Simulation summary

Task: estimate the evGW0 from r²SCAN result for In3GaN4 (I-42m).
Answer: evGW0 direct band gap 0.74 eV

Q: What does evGW0 from r²SCAN give for potassium sulphide (#38)?
A: The evGW0 direct band gap is 4.45 eV.

Task: estimate the evGW0 from r²SCAN result for Sc3TiRh4SbTe3 (#215).
Answer: evGW0 direct band gap 1.26 eV

Task: estimate the evGW0 from r²SCAN result for 2H-SiC (P63mc).
Answer: evGW0 direct band gap 5.50 eV
In the lab, SiC (cubic, F-43m) shows a smallest direct gap of 6.0 eV (300 K).

Task: estimate the evGW0 from r²SCAN result for tetragonal inverse spinel zinc germanate.
Answer: evGW0 direct band gap 4.67 eV
Experimentally, Zn2GeO4 (R-3) has a band gap of 4.4 eV (powder, diffuse reflectance).

Q: What does evGW0 from r²SCAN give for Zn4Be16Se19 (#82)?
A: The evGW0 direct band gap is 3.93 eV.

Task: estimate the evGW0 from r²SCAN result for GeO(SO4) (C2/c).
Answer: evGW0 direct band gap 7.23 eV

Q: What does evGW0 from r²SCAN give for Sn7Ge9O24 (#146)?
A: The evGW0 direct band gap is 4.99 eV.

Task: estimate the evGW0 from r²SCAN result for α-zinc orthovanadate.
Answer: evGW0 direct band gap 5.33 eV
Experimentally, Zn3V2O8 (Cmce) has a band gap of 2.96 eV (powder, UV-vis absorption edge with integrating sphere).

Task: estimate the evGW0 from r²SCAN result for nitrous anhydride (#113).
Answer: evGW0 direct band gap 7.64 eV

Task: estimate the evGW0 from r²SCAN result for K2PdC2 (P-3m1).
Answer: evGW0 direct band gap 2.72 eV
Experiment gives K2PdC2 (P-3m1) a smallest direct gap of 2.55 eV (powder, diffuse reflectance).

Task: estimate the evGW0 from r²SCAN result for YScS3 (#70).
Answer: evGW0 direct band gap 3.06 eV

Q: What does evGW0 from r²SCAN give for MgCdZn2Te4 (#121)?
A: The evGW0 direct band gap is 2.66 eV.

Task: estimate the evGW0 from r²SCAN result for aluminum monotelluride (#12).
Answer: evGW0 direct band gap 2.87 eV

Task: estimate the evGW0 from r²SCAN result for MgRh2S4 (Fd-3m).
Answer: evGW0 direct band gap 1.89 eV

Task: estimate the evGW0 from r²SCAN result for CsTaS3 (#36).
Answer: evGW0 direct band gap 1.73 eV

Task: estimate the evGW0 from r²SCAN result for boron trioxide (#15).
Answer: evGW0 direct band gap 9.97 eV

Q: What does evGW0 from r²SCAN give for chalcopyrite cadmium silicon arsenide (#122)?
A: The evGW0 direct band gap is 1.60 eV.
In experiments on it, the band gap is 1.55 eV (chalcopyrite).

Task: estimate the evGW0 from r²SCAN result for anatase TiO2 (I41/amd).
Answer: evGW0 direct band gap 4.52 eV
As measured, TiO2 (I41/amd) has a smallest direct gap of 3.5 eV (anatase).

Q: What does evGW0 from r²SCAN give for HfS2 (Fd-3m)?
A: The evGW0 direct band gap is 1.87 eV.

Q: What does evGW0 from r²SCAN give for wolframite-type scandium tantalate (#13)?
A: The evGW0 direct band gap is 6.70 eV.

Task: estimate the evGW0 from r²SCAN result for OsIn2Ga (#136).
Answer: evGW0 direct band gap 1.17 eV

Task: estimate the evGW0 from r²SCAN result for YAgO2 (#166).
Answer: evGW0 direct band gap 4.88 eV

Task: estimate the evGW0 from r²SCAN result for Na3AuO2 (#72).
Answer: evGW0 direct band gap 3.66 eV

Task: estimate the evGW0 from r²SCAN result for (XeF2)(TeF6) (#148).
Answer: evGW0 direct band gap 8.37 eV

Task: estimate the evGW0 from r²SCAN result for SrCaHf2O6 (#11).
Answer: evGW0 direct band gap 6.94 eV

Q: What does evGW0 from r²SCAN give for lead dioxide (#87)?
A: The evGW0 direct band gap is 1.78 eV.

Q: What does evGW0 from r²SCAN give for Mg3ZnO4 (#65)?
A: The evGW0 direct band gap is 6.25 eV.

Q: What does evGW0 from r²SCAN give for alluaudite-like Na3In2(PO4)3?
A: The evGW0 direct band gap is 7.16 eV.

Q: What does evGW0 from r²SCAN give for Cs4NaSnWO3F9 (#11)?
A: The evGW0 direct band gap is 7.28 eV.

Q: What does evGW0 from r²SCAN give for LiPtRhO4 (#11)?
A: The evGW0 direct band gap is 2.14 eV.

Task: estimate the evGW0 from r²SCAN result for MgGa2GeP4 (#121).
Answer: evGW0 direct band gap 2.45 eV